crystal, symmetry, system, method, remark, maximum zone-center phonon frequency (no LO-TO splitting) [1/cm], measured
PbSi2C3, No. 119, -, DFT (LDA), without LO-TO splitting, 776, -
CaPbZr2S6, No. 25, -, PET-MAD-S 1.6 (machine-learned potential), without LO-TO splitting, 412, -
antiperovskite La3InN, No. 221, -, DFT-r2SCAN, without LO-TO splitting, 292, -
Cd2Au, No. 140, -, DFT (LDA), without LO-TO splitting, 198, -
SnGePb3, No. 8, -, MACE-MPA-0 (machine-learned potential), without LO-TO splitting, 152, -
gallium telluride (GaTe), -, free-standing 2D crystal, PET-MAD-S 1.6+D3(BJ) (machine-learned potential), without LO-TO splitting, 293, -
sodium iodide (NaI), No. 225, +2.4% biaxial strain in the (110) plane, DFT-PBEsol, without LO-TO splitting, 118, "NaI (Fm-3m): highest zone-centre phonon 115 cm⁻¹ (film, far-infrared transmission)"
IrRhAl2, No. 123, "+2% biaxial strain in the (001) plane, other dimensions held", DFT-r2SCAN, without LO-TO splitting, 405, -
AlIn, No. 187, -, PET-MAD-S 1.6 (machine-learned potential), without LO-TO splitting, 220, -
InGa3N3Sb, No. 25, -, GFN1-xTB (tight binding), without LO-TO splitting, 496, -
TiIrO4, No. 65, +1% uniaxial strain along [001], MACE-MPA-0 (machine-learned potential), without LO-TO splitting, 667, -
Co2CuAl, No. 156, -, PET-OMat-S (machine-learned potential), without LO-TO splitting, 322, -